First-principles data

- triclinic CuMnO2 [P-1, No. 2]: hybrid DFT (HSE06) magnetic moment per atom 0.00 μ_B/atom
- monoclinic Ta2PdS6 [C2/m, No. 12], under biaxial strain of -0.75% in the (001) plane: rVV10 calculated bandgap 0.00 eV [experiment: Ta2PdS6 (C2/m): band gap = 0.82 eV (nanostructure, 3 layers)]
- CsMgAlP2 [C2/m]: PET-MAD-S 1.6 (machine-learned potential) (remark: doubtful: the cell is unstable against strain in DFT) incompressibility 33 GPa
- Pb2GeBr6 [R-3m]: DFT-LDA electron effective mass 0.47 m_e
- monoclinic TaNb10 [C2/m, No. 12]: GFN1-xTB (tight binding) average volume per atom 18.8 Å^3/atom
- orthorhombic Ru6Al5Si [Cmmm, No. 65]: PET-MAD-S 1.6 (machine-learned potential) incompressibility 208 GPa
- tetragonal Nb7Mo [P4/mmm, No. 123], (110) biaxial strain, ε∥ = +1.5%, ε⊥ = 0: MS-B86bl N(E) within ~0.2 eV of EF 1.365 states/eV per atom
- monoclinic Ba3HfZr2Sb6 [C2/m, No. 12]: hybrid DFT (HSE06) ΔHf -0.95 eV/atom
- trigonal RuCo2NiSi2 [P3m1, No. 156]: hybrid DFT (HSE06) magnetic moment per atom 0.66 μ_B/atom
- orthorhombic scandium phosphate [Cmcm, No. 63]: DFT (PBEsol) polycrystalline shear modulus in the Voigt-Reuss-Hill approximation 61.24 GPa, Hill Young's modulus EH 151.9 GPa, Voigt-Reuss-Hill Poisson ratio ν_VRH 0.240, longitudinal wave velocity of the polycrystalline aggregate 7.378 km/s, shear sound speed (polycrystalline) 4.315 km/s
- tetragonal Be2CuInTe4 [I-42m, No. 121]: DFT (PBEsol) ΔHf -0.25 eV/atom
- orthorhombic MoPd4Ag [Pmmm, No. 47]: DFT (r2SCAN) average volume per atom 15.3 Å^3/atom